DFT results

body-centered cubic molybdenum / PBEsol / cell volume per atom 15.4 Å3/atom [experiment: volume = 15.58 Å³/atom (diffraction)]
Ge2Si3C3Sn2 [P3m1] / rev-vdW-DF2 / cell volume per atom 16.7 Å3/atom